Crystal & Space group & Case & Method & Remark & Result & observed \\
\hline
C2H4Bi4 & Cc & - & rVV10 & - & volume 21.3 Å³/atom & - \\
NbMoRu2Co2 intermetallic & Cm & - & DFT-r2SCAN & - & volume 13.4 Å³/atom & - \\
gold copper oxide AuCuO & P2_1/m & ε_biax = +1% in the (100) plane & DFT-PBEsol & - & energy relative to the unstrained cell 0.348 meV/atom; mean in-plane stress, positive in tension 0.408 GPa & - \\
IrGe & Pnma & - & WC & - & volume 15.5 Å³/atom & volume = 15.37 Å³/atom (diffraction) \\
Hf4Ru3Co intermetallic & Pmmm & ε_biax = -0.5% in the (001) plane & PBEsol+DMFT & - & calculated band gap 0.00 eV & - \\
rock-salt zinc monosulfide & - & initial space group R-3m & DFT (LDA) & - & volume 15.2 Å³/atom & ZnS (P63mc): volume = 19.81 Å³/atom (diffraction) \\
lithium indium lead oxide LiInPb2O6 & P-31m & - & MACE-MPA-0 (machine-learned potential) & - & volume 13.5 Å³/atom & - \\
Mn2NiIn3 intermetallic & P4/mmm & ε_biax = +2% in the (110) plane & PBEsol+DMFT & - & largest lasting moment of a d shell in the paramagnet 3.299 μB; largest instantaneous moment of a d shell 3.487 μB & - \\
STe3VW & P3m1 & - & DFT (LDA) & doubtful: the smearing may have much effect on the result & spin polarisation near the Fermi level -4.82 %; largest spin moment on one atom 0.360 μB & - \\
Mg5ZrTa3 intermetallic & C2/m & ordered C2/m structure with 43% unlike-atom pairs & DFT-r2SCAN & - & density 6.773 g/cm³; mean distance to the nearest neighbour 2.850 Å; lattice constant a 10.78 Å; lattice constant b 10.19 Å; lattice constant c 7.145 Å; β of the conventional cell 109.3 ° & - \\
Hf2Ni3Si4 & P-3m1 & - & DFT-PBEsol & - & density of states within about 0.2 eV of the Fermi level 0.362 states/eV per atom & - \\
Sc3PBi2 & P-3m1 & - & vdW-DF & - & density of states within about 0.2 eV of the Fermi level 0.284 states/eV per atom & - \\